Calculated properties

## Pb2ScNbO6 (R-3)
mBJ results
hole mass (harmonic mean over directions): 0.709 m_e

## InGa3As4 (R3m)
HLE17 results
remark: doubtful: the gap is so narrow that the bands may be crossed or inverted
theoretical smallest direct gap: 0.039 eV
lab value: In0.25Ga0.75As (alloy, F-43m): band gap 1.18 eV (film, strained on GaAs, optical measurement)

## Br1 H3 Sr2 (P-3m1), constrained to the Ba2H3Br lattice
SOGGA results
static dielectric constant: 21

## Al1 Co1 Ir1 Ta1 (P4mm)
PBEsol results
formation energy: -0.6 eV per atom

## As1 Mg2 P1 Sr1 (P3m1)
HSE06 results
formation energy: -1.1 eV per atom

## L10 FePt
r2SCAN results
volume: 14 Å³ per atom
lab value: volume 13.80 Å³/atom (diffraction)

## SrIn5 (F-43m)
HSE06 results
theoretical band gap: 0.0 eV

## Ge1 Ni2 Pd1 (P4/mmm)
MACE-MPA-0 (machine-learned potential) results
lowest optical phonon at the zone centre (negative if imaginary): 105.2 cm⁻¹

## Mg2 Pt1 Sr1 Zn1 (I4mm)
WC results
density of states within about 0.2 eV of the Fermi level: 0.485 states/eV per atom

## C1 Se1 (Pnma)
HSE06+D3 results
density: 2.294 g/cm³
mean distance to the nearest neighbour: 1.659 Å
lattice constant b: 7.009 Å
mean distance from the Se site to its first shell of neighbours: 1.659 Å

## ThTlInF6 (P-6)
r2SCAN results
volume: 17 Å³ per atom

## Ba1 O3 Sb1 (C2/m), constrained to the BaBiO3 lattice
HSE06 results
theoretical smallest direct gap: 2.761 eV
lab value: unstrained Ba1 O3 Sb1 (breathing-distorted cubic perovskite, Fm-3m): smallest direct gap 2.54 eV (powder, 300 K, diffuse reflectance spectroscopy)

## ordered Sc0.5In0.5N (Amm2)
r2SCAN results
formation energy: -1.0 eV per atom

## Al2 B2 Ca1 O7 (R32)
SCAN results
remark: doubtful: it includes the strain energy of another functional's geometry
formation energy: -3.1 eV per atom

## CsCaAt3 (P63/mmc)
r²SCAN+D3(BJ)-ATM results
theoretical band gap: 3.3 eV

## Ir1 Si1 Y2 (Amm2), -2% axial strain in the [001] direction
r2SCAN results
lowest optical phonon at the zone centre (negative if imaginary): 88.76 cm⁻¹

## ordered GeS0.5Se0.5 (I-42d)
optB88-vdW results
density of states within about 0.2 eV of the Fermi level: 0.361 states/eV per atom

## Ba1 Be1 Ca1 Sb2 (Cmc2_1), under 1.5 GPa pressure
PBEsol results
lowest optical phonon at the zone centre (negative if imaginary): 54.29 cm⁻¹

## PGaO2S (P4mm)
HSE06+D3 results
theoretical band gap: 1.1 eV

## Al3 As1 P2 (I-4m2), ε_biax = +2% in the (001) plane
PBEsol results
energy relative to the unstrained cell: 6.069 meV/atom
mean in-plane stress, positive in tension: 2.257 GPa

## ordered NaBa0.5Sr0.5P (P-4m2)
r²SCAN+D3(BJ) results
lowest optical phonon at the zone centre (negative if imaginary): 69.09 cm⁻¹
mean electronic relative permittivity: 5.628
long-wavelength refractive index (mean over directions): 2.372

## In2 La1 Pd1 Si1 (Imm2)
PET-OMat-S (machine-learned potential) results
formation energy: -0.5 eV per atom

## Cu5 Os1 (Cmmm), constrained to the OsPt5 lattice
PBEsol results
lowest optical phonon at the zone centre (negative if imaginary): 85.99 cm⁻¹

## ordered Ge0.75Si0.25 (P-6m2)
HSE06 results
theoretical smallest direct gap: 0.973 eV